HSE06 gives ZnGeN2 in I-42d (remark: without LO-TO splitting) a highest-frequency Γ mode without LO–TO splitting of 788 cm^-1. Measurements on ZnGeN2 (Pna21) find a highest zone-centre phonon of 785.9 cm⁻¹ (single crystal, polarized micro-Raman).
PBEsol predicts that trigonal V₂SiMoC₄ in P3m1 (biaxially strained by -0.5% in the (0001) plane) (remark: without LO-TO splitting) has a highest-frequency Γ mode without LO–TO splitting of 749 cm^-1.
r2SCAN gives AgPb2Br5 in C2/c (at 0.5 GPa) (remark: without LO-TO splitting) a highest-frequency Γ mode without LO–TO splitting of 137 cm^-1.
PBEsol gives tetragonal LiCuC₂ in P4/mmm (remark: without LO-TO splitting) a highest-frequency Γ mode without LO–TO splitting of 1984 cm^-1.
r2SCAN predicts that tetragonal ordered ZnSe₀.₁₂₅Te₀.₈₇₅ in P4̄m2 (remark: without LO-TO splitting) has a highest-frequency Γ mode without LO–TO splitting of 194 cm^-1.
r2SCAN+D3(BJ) gives trigonal WVS₃Se in P3m1 (biaxially strained by +1.5% in the (0001) plane) (remark: without LO-TO splitting) a highest-frequency Γ mode without LO–TO splitting of 428 cm^-1.
rVV10 gives trigonal CdClI in P3m1 (remark: without LO-TO splitting) a highest-frequency Γ mode without LO–TO splitting of 179 cm^-1.
r2SCAN predicts that Ag5Sn in P-62m (+1% biaxial strain in the (0001) plane) (remark: without LO-TO splitting) has a highest-frequency Γ mode without LO–TO splitting of 154 cm^-1.
PBEsol gives L12 PdCu3 in Pm-3m (at 1.5 GPa) (remark: without LO-TO splitting) a highest-frequency Γ mode without LO–TO splitting of 253 cm^-1.
r2SCAN gives orthorhombic LaLu₃O₄F₄ in Imm2 (remark: without LO-TO splitting) a highest-frequency Γ mode without LO–TO splitting of 574 cm^-1.
HSE06+D3 gives β-InSe in P63/mmc (+2% uniaxial strain along [1-100], other dimensions held) (remark: without LO-TO splitting) a highest-frequency Γ mode without LO–TO splitting of 226 cm^-1. In the lab, unstrained InSe (P63/mmc) shows a highest zone-centre phonon of 227 cm⁻¹ (micro-Raman at room temperature).
HSE06 gives rhombohedral Ba₂CoIn in R3m (remark: without LO-TO splitting) a highest-frequency Γ mode without LO–TO splitting of 157 cm^-1.